Simulation summary

rSCAN predicts that monoclinic Ta2S5 (No. 12) (remark: doubtful: it includes the strain energy of another functional's geometry) has a formation enthalpy of -0.85 eV per atom.
HSE06@PBE predicts that monoclinic CdAlGaS4 (No. 3) ([100] axis strained uniaxially by +1%) has a calculated band-gap energy of 3.37 eV.
HSEsol gives an atomically thin sheet of ordered GaSe0.75S0.25 (-0.5% in-plane biaxial strain) a CBM depth below vacuum of 3.44 eV.
DFT-LDA gives orthorhombic calcium hafnate a unit-cell edge length a of 5.662 Å, a unit-cell edge length b of 7.849 Å, a cell parameter along the c axis of 5.473 Å, a calculated density of 7.279 g/cm3 and an average nearest-neighbour interatomic distance of 2.103 Å. In experiments on it, a = 5.733, b = 7.98, c = 5.57 Å (powder, X-ray diffraction, on the paper's own axes).
DFT-LDA predicts that trigonal HfSnS4 (No. 164) has a CBM effective mass of 0.43 m₀.
DFT-LDA predicts that trigonal MoC (molybdenum monocarbide) (No. 156) (+3% biaxial (0001) strain at constant perpendicular cell length) has an average in-plane normal stress (+ tensile, − compressive) of 19.32 GPa.
SevenNet-l3i5 (machine-learned potential) predicts that monoclinic HgAsSe3 (No. 12) (remark: doubtful: it includes the strain energy of another functional's geometry) has a formation enthalpy of -0.02 eV per atom.
DFT (PBE) gives tetragonal Ti2TaNbRu4 (No. 123) (biaxially strained by +2% in the (001) plane) a calculated band-gap energy of 0.00 eV.
PBE+D3(BJ) predicts that β-NaS (P63/mmc) (+1% biaxial strain in the (0001) plane) has a CBM effective mass of 0.53 m₀.
DFT (PBEsol) predicts that alpha-quartz silicon dioxide (No. 154) (+2.25% strain along the [0001] axis, no transverse cell relaxation) has a low-frequency dielectric constant of 4.6. Experiment gives unstrained SiO2 (hexagonal, P3121) a static permittivity of 4.5 (at 1 MHz).
PET-MAD-S 1.6 (machine-learned potential) predicts that hexagonal Mg5In (No. 189) ([0001] axis strained uniaxially by +0.75%) has a volume of 22.6 Å^3/atom.
DFT (PBE) gives rhombohedral CdInAlO4 (No. 160) (at 10 GPa) a calculated band-gap energy of 1.11 eV.
DFT (PBE) predicts that a sheet of GeSb2Se2Te2 (remark: doubtful) has a CBM depth below vacuum of 5.23 eV.
MACE-MPA-0 (machine-learned potential) predicts that MgCdZn2O4 (P3m1) (+1.5% biaxial strain in the (0001) plane) has an E(ε) − E(0) of 2.801 meV per atom and an average in-plane normal stress (+ tensile, − compressive) of 2.189 GPa.
r2SCAN meta-GGA predicts that trigonal PbSi7C8 (No. 156) (remark: without LO-TO splitting) has an ω_max(Γ) of 955 1/cm.
SevenNet-0 (machine-learned potential) predicts that delafossite YCuO2 (No. 166) (+1% strain along the [0001] axis, no transverse cell relaxation) (remark: without LO-TO splitting) has an ω_max(Γ) of 672 1/cm.